First-principles data

formula & space group & system & method & remark & highest Γ-point phonon frequency [cm^-1] & experimental value \\
\hline
Cd$_3$HgS$_2$Se$_2$ & R3m & - & DFT-HSE06 & without LO-TO splitting & 283 & - \\
SrPt3In2 & P6/mmm & on the lattice of SrPt3Al2 & PET-MAD-S 1.6 (machine-learned potential) & without LO-TO splitting & 320 & - \\
indium orthotantalate (InTaO$_4$) & I4$_1$/a & - & DFT-r2SCAN & without LO-TO splitting & 798 & InTaO4 (P2/c): highest zone-centre phonon 829 cm⁻¹ (powder, Raman scattering) \\
La6Pb3O2 & I4/mmm & - & DFT-PBEsol & without LO-TO splitting & 281 & - \\
InGa3Te3S & P3m1 & at 2 GPa & r²SCAN+D3(BJ) & without LO-TO splitting & 302 & - \\
BaPb$_3$Ga$_4$O$_{10}$ & P1 & - & DFT-PBEsol & without LO-TO splitting & 784 & - \\
Nb$_5$VMo$_2$ & C2 & under uniaxial strain of -1.5% in the [100] direction & DFT-PBEsol & without LO-TO splitting & 251 & - \\
LaRh$_2$Si$_2$N & I4/mmm & +3% isotropic strain within the (100) plane & DFT-PBEsol & without LO-TO splitting & 861 & - \\
Ru$_2$Al$_3$ & I4/mmm & -1.5% isotropic strain within the (110) plane & DFT-PBEsol & without LO-TO splitting & 430 & - \\
YCu$_3$Al$_2$ & Cmmm & - & DFT-PBEsol & without LO-TO splitting & 433 & - \\
NaLi$_2$LaBi$_2$ & P$\bar{3}$m1 & - & PET-OMat-S (machine-learned potential) & without LO-TO splitting & 318 & - \\
LaScC & Pmmn & - & DFT-PBEsol & without LO-TO splitting & 442 & - \\
silver aluminium telluride (AgAlTe$_2$) & P$\bar{4}$m2 & - & ωB97X & without LO-TO splitting & 357 & - \\
Cu$_2$ZnI$_4$ & P$\bar{4}$2m & - & DFT-HSE06 & without LO-TO splitting & 170 & - \\
BaRh$_3$B$_2$ & P6/mmm & +2% biaxial strain in (0001), no Poisson relaxation & DFT-PBEsol & without LO-TO splitting & 531 & - \\
Mn$_2$NiPt$_9$ & P$\bar{3}$m1 & +1.6% isotropic strain within the (0001) plane & DFT-PBEsol & without LO-TO splitting & 218 & - \\
Cd$_3$ZnS$_3$Te & R3m & - & LC-ωPBE & without LO-TO splitting & 297 & - \\
Mg$_3$Ni$_2$Cu & Cmmm & - & PET-OMat-S (machine-learned potential) & without LO-TO splitting & 299 & - \\
Ag$_3$TiF$_7$ & Cm & - & DFT-r2SCAN & without LO-TO splitting & 554 & - \\
TaWNiCu & Pmmm & - & DFT-PBEsol & without LO-TO splitting & 236 & - \\
Na$_2$PbCdCl$_6$ & R3 & under uniaxial strain of +1% in the [1$\bar{1}$00] direction & DFT-PBEsol & without LO-TO splitting & 245 & - \\
MgZn$_5$CdSe$_7$ & Cm & - & DFT-HSE06 & without LO-TO splitting & 297 & - \\
MgHfN$_2$ & R$\bar{3}$m & - & GAM & without LO-TO splitting & 618 & - \\
Sr$_3$BN$_3$ & P4/mmm & - & DFT-PBEsol & without LO-TO splitting & 1669 & - \\